Formula  Symmetry  Theory  V/N [Å3/atom]  experiment
orthorhombic CuPtPS<sub>2</sub>  Cmc2<sub>1</sub>, #36  r2SCAN meta-GGA  16.6  -
orthorhombic RbTlSe<sub>3</sub>  Cmc2<sub>1</sub>, #36  r²SCANh  32.3  -
tetragonal ZrTaN  P4/nmm, #129  r2SCAN meta-GGA  14.5  -
La4As2Br3  P-3m1  optB86b-vdW  30.6  -
cubic AgAsF<sub>6</sub> (silver(I) hexafluoroarsenate)  Fm-3m, #225  r²SCAN+rVV10  17.8  -
TbPt2Sn  P63/mmc  r2SCAN meta-GGA  20.2  -
double perovskite Sr<sub>2</sub>CaMoO<sub>6</sub>  -  r2SCAN meta-GGA  13.8  volume = 13.79 Å³/atom (diffraction)
SrLaCu4  Pmmm  r2SCAN meta-GGA  21.3  -
Ca2PtIrO6  C2/m  r2SCAN meta-GGA  11.4  -
orthorhombic Fe<sub>5</sub>Al<sub>3</sub>Ge<sub>2</sub>  Cmcm, #63  r2SCAN meta-GGA  13.7  -
orthorhombic Sr<sub>3</sub>WN<sub>4</sub>  Pmn2<sub>1</sub>, #31  r2SCAN meta-GGA  19.4  -
monoclinic Mg<sub>2</sub>Al<sub>2</sub>Ti<sub>5</sub>O<sub>15</sub>  C2/m, #12  r2SCAN meta-GGA  10.4  -
triclinic As<sub>16</sub>S<sub>17</sub>  P1, #1  HSE06 hybrid DFT  34.6  -
orthorhombic Ti<sub>2</sub>PtN  Cmcm, #63  GGA-PBEsol  12.4  -
C40 WAl<sub>2</sub>  -  r2SCAN meta-GGA  15.2  -
rhombohedral Sr<sub>2</sub>NiSi  R3m, #160  r2SCAN meta-GGA  30.6  -
cubic Er<sub>2</sub>Ti<sub>2</sub>O<sub>7</sub> (erbium dititanate)  Fd-3m, #227  r²SCANh  11.4  -
Ni7SnTa16O48  P-1  r²SCAN+U  11.5  -
Sr2Ca3Pb3  P63/mcm  r2SCAN meta-GGA  36.2  -
Y3Cu4Si4  Immm  GGA-PBEsol  16.3  -
orthorhombic V<sub>3</sub>GeN  Cmcm, #63  GGA-PBEsol  11.5  -
trigonal LiOs<sub>2</sub>O<sub>6</sub>  P321, #150  r2SCAN meta-GGA  9.8  -
monoclinic YZr<sub>15</sub>Si<sub>16</sub>  Cm, #8  r2SCAN meta-GGA  17.9  -
tetragonal SrCu<sub>9</sub>Si<sub>2</sub>  I4<sub>1</sub>/amd, #141  r2SCAN meta-GGA  13.7  -